DFT results

Experimentally, RuTe2 (Pa-3) has a highest zone-centre phonon of 247 cm⁻¹ (single crystal, 80 K, far-infrared reflectance peak). We ran PET-OMAD-S (machine-learned potential) on RuTe2 [Pa-3] (remark: without LO-TO splitting) and found that its maximum zone-center phonon frequency (no LO-TO splitting) is 224 1/cm. When Pt4GaSi [P4/mmm] is calculated with PBEsol, the N(E) within ~0.2 eV of EF is 0.151 states/eV per atom, the polycrystalline shear modulus in the Voigt-Reuss-Hill approximation is 76.65 GPa, the E_VRH is 205.6 GPa, the c11 is 314.4 GPa, the c12 is 194.6 GPa and the c13 is 146.2 GPa.